Simulation summary

ZB InAs
functional: r2SCAN+D3
lattice constant a: 6.080 Å
experimental value: a = 6.059 Å (300 K, Debye-Scherrer powder XRD)

chalcopyrite AgAlS2 (space group I-42d)
functional: DFT-PBE
calculated Eg^dir: 1.87 eV
experimental value: band gap = 3.13 eV (single crystal, room-temperature gap)